Q: What does HSE06@PBE give for beta-H2CdO2 (uniaxial strain ∥ [0001]: -0.5%)?
A: The theoretical E_g (direct) is 3.653 eV.

Task: estimate the GFN1-xTB (tight binding) result for trigonal Ge5Si in P3m1 (+2% biaxial strain parallel to (0001)).
Answer: lowest zone-centre optic mode frequency (negative when imaginary) 49.85 cm-1

Q: What does DFT (r2SCAN) give for orthorhombic PdNi3Si4 in Pmc21?
A: The theoretical energy gap is 0.00 eV.

Q: What does BLYP give for rhombohedral CoMn2SnO6 in R3?
A: The average DOS within approximately ±0.2 eV of the Fermi level is 0.400 states/eV per atom, the near-E_F spin polarization is 99.95 % and the maximum site-projected spin moment is 4.074 μ_B.

Task: estimate the DFT (LDA) result for monoclinic Co3NiC2 in Pm (remark: doubtful: it includes the strain energy of another functional's geometry).
Answer: formation energy from the elements 0.02 eV per atom

Q: What does DFT (PBE) give for a sheet of BiGe2SbS5 (+0.75% biaxial strain in its plane) (remark: doubtful)?
A: The ionization potential (IP) is 5.72 eV.

Q: What does HSE06@PBE give for tetragonal LiGaO2 in P4/mmm?
A: The theoretical E_g (direct) is 3.263 eV.
In experiments on LiGaO2 (orthorhombic, Pna21), the band gap is 5.6 eV.

Q: What does LDA (VWN) give for orthorhombic BN in Fmm2 (uniaxial strain ∥ [100]: +1.2%)?
A: The m_h* (harmonic average over directions) is 0.908 mₑ.

Q: What does DFT (PBEsol) give for rhombohedral ordered InGa0.5Al0.5S3 in R3?
A: The m_h* (harmonic average over directions) is 0.655 mₑ.

Task: estimate the DFT (PBE) result for tetragonal Hf4FeP in P4/mcc.
Answer: formation energy from the elements -0.56 eV per atom

Task: estimate the DFT (PBE) result for theta-Al2O3 in C2/m (+2% biaxial strain parallel to (001)).
Answer: volume 10.0 A^3/atom
When unstrained Al2O3 (C2/m) is measured, the volume is 9.37 Å³/atom (diffraction).

Task: estimate the DFT (LDA) result for NbMnCoAl in F-43m.
Answer: formation energy from the elements -0.38 eV per atom